{"compound": "Ag2Mg2CS", "space_group": "P4mm", "method": "DFT-PBEsol", "volume [Å³ per atom]": 17.4}
{"compound": "SnPtS4", "space_group": "C2/m", "method": "optB88-vdW", "bulk modulus [GPa]": 40}
{"compound": "tin monosulfide (SnS)", "space_group": "P63/mmc", "method": "DFT (LDA)", "density of states within about 0.2 eV of the Fermi level [states/eV per atom]": 0.197, "mean Fermi velocity [10⁵ m/s]": 6.667, "energy relative to the Cmcm structure [meV/atom]": 98.40}
{"compound": "γ-Cu3Sn", "space_group": "Fm-3m", "system": "at 3 gigapascals", "method": "DFT-PBE", "remark": "doubtful", "density of states within about 0.2 eV of the Fermi level [states/eV per atom]": 0.210}
{"compound": "Fe2PBi", "space_group": "P-6m2", "system": "at 7.5 gigapascals", "method": "LAK", "density of states within about 0.2 eV of the Fermi level [states/eV per atom]": 0.802, "mean Fermi velocity [10⁵ m/s]": 3.360, "spin polarisation near the Fermi level [%]": -42.33, "largest spin moment on one atom [μB]": 2.287}
{"compound": "sulfur (S)", "space_group": "C2/m", "experiment": "S (Fddd): band gap 2.5 eV", "method": "DFT-PBE", "theoretical band gap [eV]": 0.00}
{"compound": "In2SeS", "space_group": "P3m1", "system": "P3m1 atomic arrangement with 33% mixed pairs", "method": "PBEsol0", "remark": "doubtful: it includes the strain energy of another functional's geometry", "energy relative to the P-6m2 order with 33% unlike pairs [meV/atom]": -0.049}
{"compound": "KLaZr2O6", "space_group": "P4/mmm", "method": "DFT-r2SCAN", "remark": "doubtful: it includes the strain energy of another functional's geometry", "energy of formation [eV per atom]": -3.54}
{"compound": "Cd3F2Br4", "space_group": "I4/mmm", "system": "+0.8% biaxial strain in the (001) plane", "method": "HSE06@PBE", "theoretical smallest direct gap [eV]": 2.935}
{"compound": "zirconium ditelluride (ZrTe2)", "space_group": "P-3m1", "system": "(0001) biaxial strain, ε = +2.25%", "method": "r2SCAN+rVV10", "lowest optical phonon at the zone centre (negative if imaginary) [cm⁻¹]": 103.3}
{"compound": "rock-salt LaSb", "space_group": "Fm-3m", "system": "+1.5% biaxial strain in the (001) plane", "experiment": "unstrained LaSb (Fm-3m): volume 34.35 Å³/atom (diffraction)", "method": "DFT-PBE", "volume [Å³ per atom]": 36.0}
{"compound": "Na4AgCl5", "space_group": "Immm", "system": "-1.5% axial strain along [010] at fixed cross-section", "method": "DFT-PBE", "remark": "doubtful", "hole mass (harmonic mean over directions) [m_e]": 1.562}
{"compound": "Ga4TeSeS2", "system": "nanosheet", "method": "HSE06@PBE", "remark": "doubtful", "electron affinity [eV]": 3.85}
{"compound": "LiNbO3-type zinc metagermanate", "system": "(10-10) biaxial strain, ε = -2%", "method": "PET-OMat-S+D3(BJ) (machine-learned potential)", "volume [Å³ per atom]": 9.5}
{"compound": "PtCd4", "space_group": "Ccce", "method": "DFT (LDA)", "volume [Å³ per atom]": 22.1}
{"compound": "InGa3Al2As6", "space_group": "P3m1", "system": "(11-20) biaxial strain, ε = +0.5%", "method": "DFT-PBEsol", "energy relative to the unstrained cell [meV/atom]": 0.464, "mean in-plane stress, positive in tension [GPa]": 0.699}
{"compound": "Sc3GaN4", "space_group": "C2/m", "method": "DFT-PBE", "volume [Å³ per atom]": 11.1}
{"compound": "IrCoGe", "space_group": "P63/mmc", "system": "at 12 GPa", "method": "PET-MAD-S 1.6 (machine-learned potential)", "volume [Å³ per atom]": 12.1}
{"compound": "zinc-blende SiGe", "space_group": "F-43m", "method": "PET-MAD-S 1.6 (machine-learned potential)", "energy of formation [eV per atom]": 0.01}
{"compound": "Pb5S2SeTe2", "space_group": "I4mm", "method": "MS2", "hole mass (harmonic mean over directions) [m_e]": 0.326}
{"compound": "WMo3O12", "space_group": "Pm", "system": "(001) biaxial strain, ε = -0.5%", "method": "DFT-PBE", "mean electron mass [electron masses]": 0.81}
{"compound": "Ca2TiNbO6", "space_group": "P4/mmm", "method": "LAK", "density of states within about 0.2 eV of the Fermi level [states/eV per atom]": 0.206}
{"compound": "scheelite hafnium germanate", "system": "(001) biaxial strain, ε = -3%", "method": "rev-vdW-DF2", "mean electron mass [electron masses]": 0.72}
{"compound": "CdZnS2", "space_group": "P3m1", "method": "DFT-PBE", "bulk modulus [GPa]": 59}